How well do first-principles methods describe KNaLaNbO5 (P4/nmm)?

Lattice constant a: calculated: HSE06 5.791 Å; r2SCAN 5.796 Å | expt.: 5.814 Å (diffraction); 5.803 Å (295 K, powder XRD)
Lattice constant c: calculated: r2SCAN 8.272 Å; HSE06 8.306 Å | expt.: 8.28 Å (diffraction); 8.271 Å (295 K, powder XRD)
Volume: calculated: SevenNet-l3i5+D3(BJ) (machine-learned potential) 15.52 Å³/atom; r2SCAN+rVV10 15.22 Å³/atom; HSE06 15.48 Å³/atom; the RPA on the volume (on PBEsol's orbitals) 15.42 Å³/atom; PBEsol 15.24 Å³/atom; r2SCAN 15.43 Å³/atom | expt.: 15.55 Å³/atom (diffraction)